DFT results

We ran GGA-PBEsol on Ti$_{5}$V$_{2}$ (R$\bar{3}$m, No. 166) and found that its DOS near E$_{F}$ (about ±0.2 eV) is 1.589 states/eV per atom.
When InB$_{3}$P$_{3}$As (Cm, No. 8) (external pressure of 2 GPa) is calculated with GGA-PBEsol, the DOS near E$_{F}$ (about ±0.2 eV) is 0.070 states/eV per atom.
We ran GGA-PBEsol on WPt2Co (Cmcm) (at 4 GPa) and found that its DOS near E$_{F}$ (about ±0.2 eV) is 0.893 states/eV per atom, its spin polarization ratio near the Fermi energy is -32.63 %, its maximum local spin moment is 0.391 μ_B, its MAE (positive for easy axis) is -0.061 meV per atom, its K$_{u}$ is -0.716 MJ/m³ and its atomic orbital magnetic moment (most magnetic element) is 0.012 μ_B.
When Pt$_{3}$AuCd$_{4}$ (P4/mmm, No. 123) (cell parameters taken from Pt$_{3}$AuZn$_{4}$) is calculated with GGA-PBEsol, the DOS near E$_{F}$ (about ±0.2 eV) is 0.228 states/eV per atom.
When NbV4Ir (F-43m) (on the lattice of NbV4Co) is calculated with r²SCAN+rVV10, the DOS near E$_{F}$ (about ±0.2 eV) is 1.210 states/eV per atom.
When Hf3Ru (Pm-3n) is calculated with HSE06 hybrid DFT, the DOS near E$_{F}$ (about ±0.2 eV) is 0.870 states/eV per atom.
We ran vdW-DF-C09 on FeTi$_{2}$Te$_{4}$ (C2/m, No. 12) and found that its DOS near E$_{F}$ (about ±0.2 eV) is 0.765 states/eV per atom.
We ran LDA (VWN) on Fe6GaCd (P4/mmm) and found that its DOS near E$_{F}$ (about ±0.2 eV) is 0.743 states/eV per atom, its spin polarization ratio near the Fermi energy is -48.45 % and its maximum local spin moment is 2.524 μ_B.
When TiTaMn$_{4}$ (F$\bar{4}$3m, No. 216) is calculated with GGA-PBEsol, the DOS near E$_{F}$ (about ±0.2 eV) is 1.414 states/eV per atom, the spin polarization ratio near the Fermi energy is -0.25 % and the maximum local spin moment is 0.538 μ_B.
We ran WC on Rh3IrAl4 (P4/mmm) and found that its DOS near E$_{F}$ (about ±0.2 eV) is 0.303 states/eV per atom.
When FeCoB2 (Amm2) (+3% biaxial strain in the (100) plane) is calculated with r2SCAN meta-GGA, the DOS near E$_{F}$ (about ±0.2 eV) is 0.541 states/eV per atom, the Fermi velocity averaged over the Fermi surface is 2.391 10⁵ m/s, the spin polarization ratio near the Fermi energy is -27.70 % and the maximum local spin moment is 1.646 μ_B.
When MoPtAgAl (F$\bar{4}$3m, No. 216) is calculated with GGA-PBEsol, the DOS near E$_{F}$ (about ±0.2 eV) is 1.066 states/eV per atom, the Fermi velocity averaged over the Fermi surface is 2.239 10⁵ m/s, the spin polarization ratio near the Fermi energy is 27.18 % and the maximum local spin moment is 0.735 μ_B.
We ran MN15-L on Pb (I4/mmm) and found that its DOS near E$_{F}$ (about ±0.2 eV) is 0.528 states/eV per atom and its Fermi velocity averaged over the Fermi surface is 14.29 10⁵ m/s.
We ran WC on ZrVCu$_{2}$Ge$_{4}$ (P4mm, No. 99) and found that its DOS near E$_{F}$ (about ±0.2 eV) is 0.285 states/eV per atom.
When TiCo$_{5}$ (F$\bar{4}$3m, No. 216) (biaxially strained by +1.5% in the (001) plane) is calculated with GGA-PBEsol (remark: doubtful), the DOS near E$_{F}$ (about ±0.2 eV) is 1.240 states/eV per atom, the spin polarization ratio near the Fermi energy is -67.70 %, the maximum local spin moment is 1.667 μ_B, the MAE (positive for easy axis) is -0.032 meV per atom, the K$_{u}$ is -0.450 MJ/m³ and the atomic orbital magnetic moment (most magnetic element) is 0.066 μ_B.
When Sn$_{2}$PtTe$_{6}$ (P$\bar{3}$m1, No. 164) (biaxially strained by -1.2% in the (10$\bar{1}$0) plane) is calculated with SOGGA, the DOS near E$_{F}$ (about ±0.2 eV) is 0.422 states/eV per atom.
We ran WC on BaPdAgGa (R3m, No. 160) and found that its DOS near E$_{F}$ (about ±0.2 eV) is 0.578 states/eV per atom and its Fermi velocity averaged over the Fermi surface is 5.304 10⁵ m/s.
When PSiSn2Te2 (P-4m2, #115) is calculated with optB88-vdW, the DOS near E$_{F}$ (about ±0.2 eV) is 0.561 states/eV per atom.
We ran revTPSS on NiFe (P4/nmm, No. 129) and found that its DOS near E$_{F}$ (about ±0.2 eV) is 0.848 states/eV per atom, its Fermi velocity averaged over the Fermi surface is 3.283 10⁵ m/s, its spin polarization ratio near the Fermi energy is -38.13 % and its maximum local spin moment is 2.474 μ_B. In experiments on NiFe (alloy, Fm-3m), the ordered moment is 2.6 μB (for Fe, neutron diffuse scattering).
When Ca$_{2}$Rh$_{3}$Zn (R$\bar{3}$m, No. 166) (+2% [0001] uniaxial strain) is calculated with WC, the DOS near E$_{F}$ (about ±0.2 eV) is 0.969 states/eV per atom.
We ran HSE06 hybrid DFT on LiZrPtIn (P4/nmm, No. 129) and found that its DOS near E$_{F}$ (about ±0.2 eV) is 0.143 states/eV per atom.
We ran r²SCAN+D3(BJ)-ATM on YGaSnSi (P4/mmm, No. 123) (biaxially strained by +2% in the (110) plane) and found that its DOS near E$_{F}$ (about ±0.2 eV) is 0.379 states/eV per atom, its strain energy E$_{s}$ is 7.349 meV per atom and its mean in-plane stress σ$_{∥}$ (positive = tensile) is 2.723 GPa.
When Ni$_{2}$Cu$_{4}$Al (R3m, No. 160) (biaxially strained by -2.4% in the (0001) plane) is calculated with OFR2, the DOS near E$_{F}$ (about ±0.2 eV) is 0.597 states/eV per atom and the maximum local spin moment is 0.295 μ_B.
When SrLaZn2Si2 (P-3m1) is calculated with HSE06 hybrid DFT, the DOS near E$_{F}$ (about ±0.2 eV) is 0.317 states/eV per atom.